Simulation summary

compound	symmetry	case	expt.	method	remark	result
hexagonal Ni3AgCuIn	P-6m2, #187	external pressure of 2.5 GPa	-	PBEsol	-	volume 13.0 Å³/atom
orthorhombic NbTi2SnO8	Imm2, #44	-	-	PBE	-	formation energy -2.56 eV/atom
rhombohedral TaSiC2	R3m, #160	-	-	AM05	-	formation energy 0.12 eV/atom
hexagonal ZrTiN2	P-6m2, #187	-	-	PBEsol	-	lattice constant a 3.048 Å; lattice constant c 5.255 Å; density 6.562 g/cm³; mean distance to the nearest neighbour 2.176 Å; shortest distance from Ti to its first shell of neighbours 2.156 Å; longest distance from Ti to its first shell of neighbours 2.156 Å
orthorhombic YScAlN3	Imm2, #44	-	-	PBE	doubtful	mean electron effective mass 0.30 m_e
monoclinic SnGeO3	C2/c, #15	-	-	MACE-MPA-0 (machine-learned potential)	-	formation energy -1.62 eV/atom
tetragonal PbTiO2Se	P4mm, #99	-	-	MS2	doubtful: it includes the strain energy of another functional's geometry	formation energy -1.81 eV/atom
monoclinic K2SnCl6	P21/c, #14	-	K2SnCl6 (P4/mnc): volume = 27.61 Å³/atom (diffraction)	SCAN	-	volume 28.0 Å³/atom